Simulation summary

| Formula | Space group | Case | Functional | Remark | Highest-frequency Γ mode without LO–TO splitting [cm⁻¹] | measured |
|---|---|---|---|---|---|---|
| CaF2 | Pnma | - | PBE | without LO-TO splitting | 404 | CaF2 (fluorite, Fm-3m): highest zone-centre phonon 323 cm⁻¹ (single crystal, 300 K, Raman spectroscopy) |
| spinel zinc thiochromite | Fd-3m | under uniaxial strain of -1% in the [001] direction | PET-OMat-S (machine-learned potential) | without LO-TO splitting | 370 | - |
| ordered Ta<sub>0.5</sub>Nb<sub>0.5</sub>P | Pc | biaxially strained by -1% in the (001) plane | PBEsol | without LO-TO splitting | 424 | - |
| lithium aluminum disulfide | P3m1 | under biaxial strain of +3% in the (0001) plane, other dimensions fixed | WC | without LO-TO splitting | 546 | - |
| MoSSe | - | nanosheet | PBEsol | without LO-TO splitting | 428 | - |
| β-Sn3N4 | P63/m | - | PET-MAD-S 1.6 (machine-learned potential) | without LO-TO splitting | 755 | - |
| ordered Sn<sub>0.5</sub>Si<sub>0.5</sub>O<sub>2</sub> | F-43m | - | rigid-ion Morse (force field) | without LO-TO splitting | 1030 | - |
| ordered AlAs<sub>0.5</sub>Sb<sub>0.5</sub> | R3m | under biaxial strain of +1.5% in the (0001) plane, other dimensions fixed | PBE | without LO-TO splitting | 337 | - |
| SnZn<sub>3</sub>O<sub>4</sub> | P3m1 | - | MACE-MPA-0 (machine-learned potential) | without LO-TO splitting | 543 | - |
| InGa3Sb4 | R3m | - | PBE | without LO-TO splitting | 201 | - |
| RuNi | P4/mmm | - | PET-OMAD-S (machine-learned potential) | without LO-TO splitting | 251 | - |
| MoAl<sub>2</sub>B<sub>2</sub> | Imm2 | - | MACE-MPA-0 (machine-learned potential) | without LO-TO splitting | 743 | - |